When Mg3Al2Si3O12 (Ia-3d) is measured, the formation enthalpy is -6286.5 kJ/mol, or -3.2578 eV/atom (pyrope, 298 K). BEEF-vdW gives pyrope (Mg3Al2Si3O12) a formation energy of -2.86 eV per atom.
When BeCl2 (Ibam) is measured, the formation enthalpy is -490.8 kJ/mol (orthorhombic, 298 K). HSEsol predicts that SiS2-type beryllium chloride has a formation energy of -1.57 eV per atom.
SCAN gives NaIn(TeO3)2 [Pbca] a formation energy of -1.48 eV per atom.
r2SCAN0 gives cristobalite-type boron phosphate a formation energy of -2.56 eV per atom.
BEEF-vdW, with its ensemble's spread predicts that Rh2VSn [I4/mmm, no. 139] has a formation energy of -0.40 eV per atom.
BLYP gives eulytite (bismuth orthosilicate) a formation energy of -2.05 eV per atom.
Experiment gives LaOCl (P4/nmm) a formation enthalpy of -243.8 kcal/mol (298 K). PBE0 gives tetragonal lanthanum oxychloride [P4/nmm, no. 129] a formation energy of -3.37 eV per atom.
BEEF-vdW, with its ensemble's spread predicts that AuCu3-type LaPd3 has a formation energy of -0.83 eV per atom.
r2SCAN0 gives 2MC-Sb5O7I a formation energy of -1.29 eV per atom.
Experiment gives FeSO4 (phase not stated) a formation enthalpy of -928.4 kJ/mol (298 K). r2SCANh predicts that beta-ferrous sulfate has a formation energy of -1.58 eV per atom.
PBE+D3 gives Ga2SnGeS6 [Fdd2, no. 43] (remark: D3 may have made this false; it relaxed far from the starting structure) a formation energy of -0.53 eV per atom.
Experiment gives GdNi (Cmcm) a formation enthalpy of -60.6 kJ/mol (powder, direct synthesis calorimetry). r2SCAN predicts that GdNi [Cmcm] has a formation energy of -0.32 eV per atom.
AM05 gives TiBe12 [I4/mmm] a formation energy of -0.14 eV per atom.
Experiment gives BaMoO4 (I41/a) a formation enthalpy of -372.4 kcal/mol (298 K). vdW-DF3-opt2 predicts that scheelite-type barium molybdate has a formation energy of -2.74 eV per atom.
Measurements on CdTeO3 (amorphous) find a formation enthalpy of -618 kJ/mol, or -1.28 eV/atom. LAK gives β-cadmium tellurite a formation energy of -1.35 eV per atom.
r2SCANh gives K3GdF6 [P21/c, no. 14] a formation energy of -3.55 eV per atom.
In the lab, V4O7 (P-1) shows a formation enthalpy of -631 kcal/mol (298 K). r2SCAN+D3 predicts that V4O7 [P-1] has a formation energy of -2.68 eV per atom.
In the lab, MgAl2O4 (Fd-3m) shows a formation enthalpy of -2306.2 kJ/mol, or -3.4146 eV/atom (298 K). SCAN predicts that magnesium aluminate spinel [Fd-3m, no. 227] has a formation energy of -3.31 eV per atom.
In experiments on CuZn (Pm-3m), the formation enthalpy is -23.45 kJ/mol, or -0.1215 eV/atom (β′, 298 K). SCAN predicts that B2 CuZn has a formation energy of -0.10 eV per atom.
BLYP gives Ba3P3O10Cl [Pca21, no. 29] a formation energy of -2.74 eV per atom.
rev-vdW-DF2 predicts that ZnB12O14(OH)10 [P21/c, no. 14] has a formation energy of -2.02 eV per atom.
Experiment gives FeSb2S4 (Pnma) a formation enthalpy of -256.2 kJ/mol (298.15 K, critical compilation of equilibrium and calorimetric data). vdW-DF3-opt2 gives berthierite (FeSb2S4) [Pnma] a formation energy of -0.32 eV per atom.
In experiments on Zr5Si3 (P63/mcm), the formation enthalpy is -613 kJ/mol, or -0.794 eV/atom. PBE0 predicts that Mn5Si3-type Zr5Si3 has a formation energy of -0.93 eV per atom.
Experimentally, BaWO4 (I41/a) has a formation enthalpy of -1703 kJ/mol (298 K). vdW-DF-cx predicts that scheelite-type BaWO4 [I41/a] has a formation energy of -2.74 eV per atom.
revPBE gives EuZnGeS4 [Fddd] a formation energy of -0.91 eV per atom.
In the lab, CoTiO3 (R-3) shows a formation enthalpy of -291.5 kcal/mol (298 K). PBE gives ilmenite cobalt titanate a formation energy of -2.08 eV per atom.
In the lab, ZrSi (Pnma) shows a formation enthalpy of -37 kcal/mol (FeB type, 298 K). BEEF-vdW, with its ensemble's spread predicts that alpha-zirconium monosilicide [Pnma, no. 62] has a formation energy of -0.93 eV per atom.
RPBE predicts that K3Ta2AsS11 [Cc, no. 9] (remark: it relaxed far from the starting structure) has a formation energy of -0.80 eV per atom.
rev-vdW-DF2 gives monoclinic potassium lutetium tungstate a formation energy of -2.69 eV per atom.
r2SCANh gives BaTiSi3O9 [P-6c2] a formation energy of -3.23 eV per atom.
In the lab, AgF (Fm-3m) shows a formation enthalpy of -205 kJ/mol (at 298 K, from a thermochemical table). r2SCANh gives NaCl-type silver fluoride a formation energy of -1.18 eV per atom.
In the lab, CdSe (P63mc) shows a formation enthalpy of -32.6 kcal/mol (300 K). optB88-vdW predicts that sphalerite-type cadmium selenide has a formation energy of -0.60 eV per atom.